ST12 Ge by HSE06 -> computed minimum vertical band gap 1.018 eV
AlGa₃Sn₄O₁₄ (P1, no. 1) by BLYP -> computed minimum vertical band gap 1.689 eV
N (P-1), +1.5% uniaxial strain along [010], other dimensions held by r2SCANh -> computed minimum vertical band gap 8.716 eV [measured: N2 (Pa-3): optical gap 8.5 eV (film, 6 K, VUV absorption)]
Pb₂SnTiO₆ (Fm3̄m, no. 225), under biaxial strain of +2.25% in the (001) plane by PBEsol -> computed minimum vertical band gap 2.204 eV
Mg₂GeSiP₄ (I4̄, no. 82) by HSE06 -> computed minimum vertical band gap 2.119 eV
CuGe₂P₃ (Cc, no. 9) by HSE06 -> computed minimum vertical band gap 1.133 eV [measured: CuGe2P3 (E1, F-43m): optical gap 0.9 eV (powder, 300 K, diffuse reflection)]
C₈H₆Se₂ (P2₁/c, no. 14), under 4 GPa pressure by LDA -> computed minimum vertical band gap 2.062 eV
Bi2AlS4I (C2/m), -1% biaxial strain in the (001) plane by PBEsol -> computed minimum vertical band gap 1.410 eV
LiBi₂NbSe₆ (C2/m, no. 12) by HSE06 -> computed minimum vertical band gap 0.978 eV
Mg₂SnSiN₄ (I4̄, no. 82), under biaxial strain of -4.5% in the (001) plane by HSE06 -> computed minimum vertical band gap 3.827 eV
RbKAuP (P21/m) by TPSSh -> computed minimum vertical band gap 1.462 eV
MgZnS₂ (P4̄m2, no. 115), under biaxial strain of +0.75% in the (001) plane by WC -> computed minimum vertical band gap 2.469 eV
Ta₃NbO₁₀ (P1, no. 1), -1.5% strain applied along the [100] axis by GW (G₀W₀@PBEsol) -> computed minimum vertical band gap 4.574 eV
SnSb₂O₆ (C2/c, no. 15), under biaxial strain of -0.8% in the (001) plane by M06-SX -> computed minimum vertical band gap 0.681 eV
CaSiF₆ (R3̄, no. 148), -2% strain applied along the [0001] axis by HSE06 -> computed minimum vertical band gap 9.823 eV, median ħω of optical transitions 20.05 eV
C₂Cl₁₆Si₆ (P1̄, no. 2), under 1.5 GPa pressure by HSE06+D3(BJ) -> computed minimum vertical band gap 5.845 eV
wurtzite ZnTe (P6₃mc, no. 186) by HSE06 -> computed minimum vertical band gap 2.287 eV [measured: ZnTe (P63mc): band gap 2.3 eV (nanostructure, micro-photoluminescence of single nanowires at room temperature)]
Cd₂PbS₃ (P3̄m1, no. 164), at the lattice parameters of Mg₂PbS₃ by HSE06 -> computed minimum vertical band gap 2.255 eV
W₂SSe₂Te (P3m1, no. 156) by HSE06+D3 -> computed minimum vertical band gap 1.291 eV
MgHg4S4Te (I-4m2) by HSE06 -> computed minimum vertical band gap 0.364 eV
RuGa2 (Fddd), +1% biaxial strain in the (001) plane by B3PW91 -> computed minimum vertical band gap 1.880 eV
Pb4H6Cl10Si4 (P-1) by HSE06+D3(BJ) -> computed minimum vertical band gap 2.991 eV
CO₂ (P4₂/mnm, no. 136) by sX-LDA -> computed minimum vertical band gap 8.312 eV
C₂₀H₁₇N₃O₃ (P1, no. 1), under 4 GPa pressure by PBEsol+D3(BJ) -> computed minimum vertical band gap 2.871 eV
Bi2OS2 (P4/nmm), at 2 GPa by DD-r2SCANH -> computed minimum vertical band gap 1.252 eV [measured: Bi2OS2 (P4/nmm): optical gap 0.99 eV (from a Tauc plot that assumes a direct transition, at an unstated temperature, by diffuse reflectance, on a powder)]
LiGe2As3 (Imm2) by mBEEF (remark: doubtful: the gap is so narrow that the bands may be crossed or inverted) -> computed minimum vertical band gap 0.221 eV
vacancy-ordered double perovskite Cs₂TeI₆ by PBEsol -> computed minimum vertical band gap 1.524 eV
SnPt₂S₄Se₂ (P3m1, no. 156) by PBEsol0 -> computed minimum vertical band gap 2.138 eV, median ħω of optical transitions 4.338 eV
α-SrSiO₃ (C2/c, no. 15), under biaxial strain of -0.5% in the (010) plane by HSE06 -> computed minimum vertical band gap 6.502 eV
C₂₈H₂₄N₂O₄S₄ (P1̄, no. 2) by r2SCAN+D3(BJ) -> computed minimum vertical band gap 1.437 eV
Ga5Al3Sb6As2 (Cm) by B1WC -> computed minimum vertical band gap 1.158 eV
AlTaO₄ (P2₁/c, no. 14) by HSE06 -> computed minimum vertical band gap 5.383 eV